First-principles data

Formula  Symmetry  System  Method  Remark  Result  lab value
TiIr₃O₈  C2/m  at 10 GPa  PBEsol+U  -  electronic DOS in a window of about ±0.4 eV centered on the Fermi energy 0.408 states/eV per atom  -
SrHfB₄C₄  P4/m  -  PET-OMAD-S (machine-learned potential)  without LO-TO splitting  highest-frequency Γ mode without LO–TO splitting 1354 cm⁻¹  -
HfWTi₂O₈  Pmmm  -  DFT (PBE)  -  net magnetic moment μ 0.09 μB per atom  -
NbC  P-6m2  on the lattice of NbN  PW91  -  electronic DOS in a window of about ±0.2 eV centered on the Fermi energy 0.741 states/eV per atom; average vF 3.992 10⁵ m/s  -
WVGeSi₃  Cm  -  DFT (PBEsol)  -  atomic volume 13.4 Å³/atom  -
epsilon-molybdenum(VI) oxide  -  -  DFT-LDA  -  atomic volume 11.9 Å³/atom  MoO3 (Pnma): volume = 12.69 Å³/atom (diffraction)
Bi₂Sb₄Te₉  -  2D slab  PW91  -  direction-averaged hole mass mh (harmonic mean) 0.538 m_e  -
Zn₅S₃SeTe  Imm2  -  r2SCAN meta-GGA  -  atomic volume 21.8 Å³/atom  -
Pb₂CuCdO₄  P4/mmm  at 3 GPa  DFT (PBE)  -  relative volume variation -4.131 %  -
B12GeC2  Cm  -  DFT (PBEsol)  -  unit-cell edge length a 8.898 Å; b lattice parameter 5.700 Å; lattice constant c 5.577 Å; density ρ 3.125 g/cm³; ⟨dNN⟩ 1.655 Å; β angle of the conventional unit cell 121.7 °  -
Sb2STe2  -  sheet  DFT (PBE)  doubtful  electron affinity 4.96 eV  -
TaVN₂  P6̄m2  on the lattice of TaNbN2  DFT (PBEsol)  -  calculated band gap 0.00 eV  -
In₃P₂As  Imm2  -  GFN1-xTB (tight binding)  -  lowest zone-center optical phonon frequency (negative if imaginary) 39.89 cm⁻¹  -
AlScTa₂O₈  P2  -  DFT (PBE)  -  average electron effective mass 1.84 m_e  -
Co₃NiCu₂  Cm  -  EAM (force field)  -  atomic volume 11.3 Å³/atom  -
CdMn2SiO6  P-3m1  -  DFT (PBEsol)  not the ground state  atomic volume 10.9 Å³/atom  -
MoReS₂Se₂  P3m1  -  PBE+D3(BJ)  -  unit-cell edge length a 3.185 Å; lattice constant c 12.42 Å; density ρ 7.674 g/cm³; ⟨dNN⟩ 2.438 Å  -
SiGe  P6̄m2  +1.6% uniaxial strain along [11-20]  DFT (PBE)  without LO-TO splitting  highest-frequency Γ mode without LO–TO splitting 463 cm⁻¹  Si0.5Ge0.5 (diamond-type random alloy, Fd-3m): highest zone-centre phonon = 490 cm⁻¹ (film, 300 K, Raman scattering)
NaLiFeF₄  Imma  -  r2SCAN meta-GGA  -  net magnetic moment μ 0.57 μB per atom  -
PtSi  Pm-3m  -  RPBE  -  bulk modulus B 176 GPa  -
ZrNbSi₂  Pmmm  -  r2SCAN meta-GGA  -  density ρ 5.915 g/cm³; ⟨dNN⟩ 2.666 Å; unit-cell edge length a 3.737 Å; b lattice parameter 3.803 Å; lattice constant c 4.747 Å; average of the 12 shortest interatomic distances from the Nb site 2.909 Å  -
Rb₄HCl₃  I4/mmm  -  DFT (PBEsol)  -  atomic volume 33.4 Å³/atom  -
InGa₅Al₂Se₈  P3m1  -  PET-OMAD-S+D3(BJ) (machine-learned potential)  -  ΔEf -0.52 eV/atom  -
K2MnCoF6  P4/mmm  -  DFT (PBEsol)  not the ground state  net magnetic moment μ 0.77 μB per atom  -
GaAlAsSb  Pmm2  -  TPSS  doubtful: it includes the strain energy of another functional's geometry  ΔEf -0.23 eV/atom  -
Li₂SnMoO₆  R3̄  -  PBEsol0  -  calculated band gap 4.51 eV  -
CsRbF₂  P4/mmm  -  DFT (PBEsol)  -  average electron effective mass 0.44 m_e  -
Sn₂NF₄Cl  Pmmm  -  DFT (PBEsol)  -  electronic DOS in a window of about ±0.2 eV centered on the Fermi energy 0.603 states/eV per atom  -
BaSrTi2O6  Amm2  -  SevenNet-0 (machine-learned potential)  -  atomic volume 13.0 Å³/atom  -
GeSiO₄  Cmmm  +3% shear strain between [001] and [010]  DFT-LDA  -  static εr 11.9  -
scandium aluminate  R32  +1.5% uniaxial strain along [0001]  PET-OMAD-S (machine-learned potential)  -  atomic volume 10.1 Å³/atom  unstrained ScAlO3 (Pnma): volume = 9.30 Å³/atom (293 K, diffraction)
Cr₂OSBr₂  Pmm2  -  r2SCAN+rVV10  -  largest on-site spin moment 3.083 μ_B  -